Calculated properties

PtRh (10-11) surface [R-3m, no. 166], 4.7 Å slab / HSE06 (remark: doubtful: it includes the strain energy of another functional's geometry) / specific surface energy 2.13 J m-2
corundum-type O3V2 (10-11) surface [R-3c, no. 167], 7.9 Å slab / r²SCAN (remark: doubtful) / total magnetic moment per atom 0.33 Bohr magnetons per atom
Mg2SbAsTe4Br2 [Cm] / r²SCAN (remark: doubtful) / harmonic average of the effective mass of holes over crystal directions 0.453 m_0
MnN [I4/mmm] / PBEsol / length of lattice vector a 2.902 angstrom / lattice parameter c 4.039 angstrom; vs experimental value: a = 2.994, c = 4.175 Å (synchrotron powder X-ray diffraction)
AsPSr2Zn (100) surface [P21/m, no. 11], 14.1 Å slab / SOGGA / ionization energy 2.94 eV
Co4FeNi (11-20) surface [P3m1, no. 156], 4.9 Å slab / HSE06 (remark: doubtful: the run may have ended in a false, metastable or unconverged electronic or spin state) / work function Φ 4.17 eV
AsAuLa (11-20) surface [P3m1, no. 156], 11.0 Å slab / HISS / calculated energy band gap 0.00 eV
Al3Ba2Cu6Eu [C2/m, no. 12] / HSE06 (remark: doubtful) / DOS within ~0.4 eV of EF 0.463 states/eV per atom
Ti2TaNbC4 [P4mm] / HSE06 (remark: doubtful: it includes the strain energy of another functional's geometry) / ΔHf -0.91 eV per atom
Zr4Ti3N7 [P-1], Fe substituting for Ti (site 2 of 2), 1 in 6 / r²SCAN / DOS within ~0.4 eV of EF 0.367 states/eV per atom / spin polarization P close to the Fermi level -10.58 % / net spin magnetization integrated over the cell 3.215 μ_B / maximum local spin moment 3.318 μ_B
In9Mg2Sr3 [C2/m, no. 12], Si(In) (8-fold site), 1 in every 18 substituted / SG4 / DOS within ~0.4 eV of EF 0.398 states/eV per atom
AlInScY (110) surface [F-43m, no. 216], 12.5 Å slab / MACE-MPA-0 (machine-learned potential) / specific surface energy 0.97 J m-2
InP [P42/mnm], (100) surface, 17.9 Å film / r²SCAN / ionization energy 5.51 eV; vs experimental value: InP (F-43m): ionisation energy = 5.65 eV ((100) face, cleaned and annealed surface, UV photoemission)
RbSbTe2 (11-20) surface [R3m, no. 160], 8.9 Å slab / HISS / calculated lowest direct bandgap 2.023 eV
As2Li3Y, film, in (10-10) orientation,, ca. 11 Å thick, in the ordered crystal's own setting, outermost Li sites occupied by Ag / HSE06 / conduction band minimum below the vacuum level 4.50 eV
ZrTe [P-6m2], Hf substituting for Zr, 1 in 18 / HSE06 / DOS within ~0.4 eV of EF 0.143 states/eV per atom
A15 V3Au [Pm-3n], Ge substituting for Au, 1 in 8 / PBEsol+DMFT / largest long-lived d-shell local moment in the paramagnetic state 0.558 μ_B / largest instantaneous d-electron local moment 1.991 μ_B
Al2As3In [P3m1, no. 156], Ge(As) (site 2 of 6), 1 in every 24 substituted / r2SCAN+rVV10 (remark: doubtful: the moment doesn't fit the electron count, so bands are partly filled on this k-mesh) / net spin magnetization integrated over the cell 0.554 μ_B / maximum local spin moment 0.052 μ_B
tetragonal CeNbO4 (001) surface, 5.6 Å slab / PBEsol (remark: doubtful) / DOS within ~0.2 eV of EF 1.322 states/eV per atom
CeCu2La3O8 [Amm2, no. 38] / PBEsol / cell volume per atom 13.6 Å3/atom
BiIn [P-6m2, no. 187] / HSE06 (remark: doubtful: the cells may differ in a second way, such as a distortion that only some of them made, so their differences needn't come from the stated change) / DOS within ~0.4 eV of EF 0.471 states/eV per atom
Cd4ZnS4Se [Imm2], (010) surface, 8.1 Å film / r²SCAN / ionization energy 6.06 eV
ordered Hf2.5Ti2.5Ge3 [Amm2, no. 38] / r²SCAN / length of lattice vector a 5.313 angstrom / cell length b 13.36 angstrom / lattice parameter c 7.817 angstrom
AuNi2Sn4 (11-20) surface [R-3m, no. 166], 8.4 Å slab / r²SCAN / DOS within ~0.2 eV of EF 0.588 states/eV per atom